{"formula": "monoclinic ordered Sn0.25Ge0.25Si0.5O2", "sg": "C2", "xc": "r2SCAN", "average volume per atom [Å3/atom]": 15.1}
{"formula": "beta-magnesium silicide", "xc": "GW (G₀W₀@PBE)", "theoretical E_gap [eV]": 0.58, "experiment": "band gap = 0.78 eV (antifluorite)"}
{"formula": "B2 PtAl", "sg": "Pm-3m", "case": "(001) plane strained biaxially by +1.5%", "xc": "PBE", "crystal density [g cm⁻³]": 12.49, "mean nearest-neighbour (NN) spacing [angstrom]": 2.678, "shortest bond length from Pt to its first coordination sphere [angstrom]": 2.678, "longest Pt bond length in the first coordination shell [angstrom]": 2.678, "perpendicular strain ε⊥ along the (001) normal [%]": -2.810, "experiment": "unstrained PtAl (P213): density = 12.8 g/cm³ (X-ray)"}
{"formula": "hexagonal Pt2Si3", "sg": "P63/mmc", "case": "(0001) plane strained biaxially by -2.25%", "xc": "PBE", "perpendicular strain ε⊥ along the (0001) normal [%]": 1.494}
{"formula": "orthorhombic Zr2NTe", "sg": "Pmm2", "case": "ε_biax = +3% in the (100) plane, all other strains zero", "xc": "r2SCAN", "D(E) averaged from about 0.2 eV below to about 0.2 eV above EF [states/eV per atom]": 0.584}
{"formula": "Y2CdS4 thiospinel", "case": "ε_biax = +1% in the (001) plane, all other strains zero", "xc": "HSE06@PBE", "theoretical E_gap [eV]": 2.14}
{"formula": "orthorhombic Hf2ZrSiO8", "sg": "C222", "case": "in the Hf2ZrTiO8 lattice", "xc": "PBEsol", "electron band mass [mₑ]": 0.91}
{"formula": "cubic titanium disulfide", "xc": "HSEsol", "theoretical Eg (direct) [eV]": 0.186}
{"formula": "Na2AgCoO3", "sg": "P-1", "xc": "PBE+U", "unit-cell parameter a [angstrom]": 5.819, "unit-cell parameter b [angstrom]": 5.939, "lattice parameter c [angstrom]": 6.266}
{"formula": "rhombohedral ordered W0.75Mo0.25", "sg": "R-3m", "xc": "PBE", "D(E) averaged from about 0.2 eV below to about 0.2 eV above EF [states/eV per atom]": 0.492, "mean Fermi speed [10⁵ m/s]": 7.631}
{"formula": "monoclinic RuRh", "sg": "C2", "case": "at p = 16 GPa", "xc": "PBEsol", "average volume per atom [Å3/atom]": 12.9}
{"formula": "tetragonal PbCaTi2O6", "sg": "P4/mmm", "xc": "PBEsol", "average volume per atom [Å3/atom]": 11.7}
{"formula": "trigonal HfAlTaN3", "sg": "P3m1", "xc": "PET-OMat-S (machine-learned potential)", "remark": "without LO-TO splitting", "highest optical phonon frequency at Γ [1/cm]": 642}
{"formula": "orthorhombic Mn2SnS4", "sg": "Cmmm", "case": "(001) plane strained biaxially by +2.4%", "xc": "PBEsol", "unit-cell parameter a [angstrom]": 7.310, "unit-cell parameter b [angstrom]": 10.45, "lattice parameter c [angstrom]": 3.566, "crystal density [g cm⁻³]": 4.349, "mean nearest-neighbour (NN) spacing [angstrom]": 2.551, "shortest bond length from S to its first coordination sphere [angstrom]": 2.547, "experiment": "Mn2SnS4 (Cmmm): a = 7.407, b = 10.475, c = 3.667 Å (single crystal, single-crystal and powder X-ray diffraction, on the paper's own axes); unstrained Mn2SnS4 (tetragonal): density = 4.15 g/cm³ (calculated from X-ray cell)"}
{"formula": "LaThRu6B4", "sg": "P6/mmm", "case": "-1% biaxial strain in the (10-10) plane", "xc": "r2SCAN", "D(E) averaged from about 0.4 eV below to about 0.4 eV above EF [states/eV per atom]": 0.644, "ΔE vs. the undeformed cell [meV atom⁻¹]": 3.270, "average in-plane normal stress (+ tensile, − compressive) [GPa]": -4.062}
{"formula": "tetragonal Sr2NbTiO6", "sg": "P4/mmm", "case": "uniaxial strain ∥ [001]: +1%", "xc": "optB86b-vdW", "D(E) averaged from about 0.2 eV below to about 0.2 eV above EF [states/eV per atom]": 0.204}
{"formula": "MgPdTe4", "sg": "P21/c", "case": "-0.5% biaxial strain in the (010) plane", "xc": "PBEsol", "average volume per atom [Å3/atom]": 26.2}
{"formula": "MnCoSSe", "sg": "P-6m2", "xc": "PBE", "remark": "doubtful", "enthalpy of formation [eV/atom]": -0.29}
{"formula": "tetragonal Pb2HfNbO6", "sg": "P4/mmm", "case": "at p = 5 GPa", "xc": "LAK", "D(E) averaged from about 0.2 eV below to about 0.2 eV above EF [states/eV per atom]": 0.382}
{"formula": "cubic Sr2HfGeO6", "sg": "Fm-3m", "case": "at p = 5 GPa", "xc": "HSE06@PBE", "theoretical Eg (direct) [eV]": 6.811}
{"formula": "Mn2VSbS5", "case": "freestanding sheet", "xc": "PBEsol", "D(E) averaged from about 0.2 eV below to about 0.2 eV above EF [states/eV per atom]": 0.526, "spin polarization near the Fermi level [%]": 52.83, "maximum site-projected spin moment [μ_B]": 4.039}
{"formula": "rhombohedral Sr2HgB2O6", "sg": "R-3m", "xc": "r2SCAN", "crystal density [g cm⁻³]": 5.662, "mean nearest-neighbour (NN) spacing [angstrom]": 1.709, "unit-cell parameter a [angstrom]": 5.266, "lattice parameter c [angstrom]": 18.07, "avg. NN distance at the Sr site (12 neighbors) [angstrom]": 2.792}
{"formula": "cubic lithium bismuthide", "case": "(001) plane strained biaxially by +1.2%", "xc": "PBEsol", "average volume per atom [Å3/atom]": 18.5}
{"formula": "CaFe3Mn4O12", "sg": "R-3", "xc": "PBE+U", "average volume per atom [Å3/atom]": 10.5}